Calculated properties

fluorite-type strontium difluoride, under biaxial strain of -3.6% in the (001) plane | HSE06@PBE | calculated minimum vertical band gap 9.262 eV
wurtzite gallium mononitride [P63mc] | PBE | calculated minimum vertical band gap 1.933 eV; vs lab value: band gap = 3.3 eV (298 K)
ordered Sc0.5Al0.5N [P4/mmm], +3.6% uniaxial strain parallel to [110] | GW (G₀W₀@PBE) | calculated minimum vertical band gap 1.755 eV
La2Se2S [P-3m1] | PBEsol (remark: doubtful: it relaxed to a cell whose proportions differ from the given one's by over 8%) | calculated minimum vertical band gap 1.520 eV
3C-SiC [F-43m] | HSEsol | calculated minimum vertical band gap 5.704 eV; vs lab value: smallest direct gap = 6.0 eV (3C, 298 K)
Sr2PdO3 [Immm] | r2SCAN | calculated minimum vertical band gap 0.888 eV
rutile zinc(II) fluoride [P42/mnm], (001) in-plane biaxial strain of +3%, no out-of-plane cell relaxation | HSE06@PBE | calculated minimum vertical band gap 6.097 eV; vs lab value: unstrained ZnF2 (P42/mnm): band gap = 7.0 eV
calcium monoselenide (CaSe) [Fm-3m], lattice fixed to that of PbSe | GW (G₀W₀@PBE) | calculated minimum vertical band gap 4.152 eV; vs lab value: unstrained CaSe (NaCl type, Fm-3m): smallest direct gap = 4.9 eV (single crystal, 2 K, direct gap at X point)
hexagonal Li3P [P63/mmc], +2% biaxial strain in the (11-20) plane, other dimensions held | LDA | calculated minimum vertical band gap 2.018 eV
hexagonal diamond elemental silicon, 4 GPa | SCC-DFTB (tight binding) | calculated minimum vertical band gap 1.666 eV; vs lab value: Si (Fd-3m) at ambient pressure: smallest direct gap = 3.4 eV (298 K, at Γ)
antifluorite Rb2Se [Fm-3m] | PBE | calculated minimum vertical band gap 2.083 eV
KO3Cl phase II [R3m] | PBEsol | calculated minimum vertical band gap 4.962 eV; vs lab value: KO3Cl (P21/m): band gap = 8.0 eV (reflection and photoemission yield spectra)
sodium yttrium sulfide (NaYS2) [R-3m] | HSE06 | calculated minimum vertical band gap 4.135 eV
aluminium antimonide (AlSb) [F-43m] | PBE+D3 | calculated minimum vertical band gap 1.610 eV; vs lab value: smallest direct gap = 2.27 eV (300 K)
LuBi2O4Br [P4/mmm], lattice fixed to that of LuBi2O4Cl | r2SCAN | calculated minimum vertical band gap 2.006 eV
KScO2 [R-3m] | HSE06 | calculated minimum vertical band gap 5.844 eV